When Na2ZnSiO4 in Pc, #7 is calculated with HSE06, the V/N is 12.6 Å3/atom. Measurements on it find a volume of 12.51 Å³/atom (diffraction).
When RbFeBr4 in I41/a, #88 is calculated with r2SCAN+rVV10, the V/N is 34.9 Å3/atom.
When SrCaSiO4 in Pnma, #62 is calculated with r²SCAN, the V/N is 13.0 Å3/atom. When SrCaSiO4 (Pna21) is measured, the volume is 13.21 Å³/atom (diffraction).
We ran r2SCAN+rVV10 on Hg2TeO3 in Pma2, #28 and found that its V/N is 19.4 Å3/atom. In experiments on Hg2TeO3 (Pma2), the volume is 19.69 Å³/atom (diffraction).
When NaCl-type PrAs is calculated with PBE, the V/N is 28.2 Å3/atom. In experiments on it, the volume is 26.96 Å³/atom (diffraction).
We ran r²SCAN on Rb3K5O4 in Cm and found that its V/N is 23.1 Å3/atom.
We ran r2SCAN+rVV10 on Tl3SbS4 in I-43m, #217 and found that its V/N is 28.2 Å3/atom. Experiment gives Tl3SbS4 (P1) a volume of 27.74 Å³/atom (diffraction).
When LiLaAl2B6 in I4/mmm, #139 is calculated with PBE, the V/N is 12.6 Å3/atom.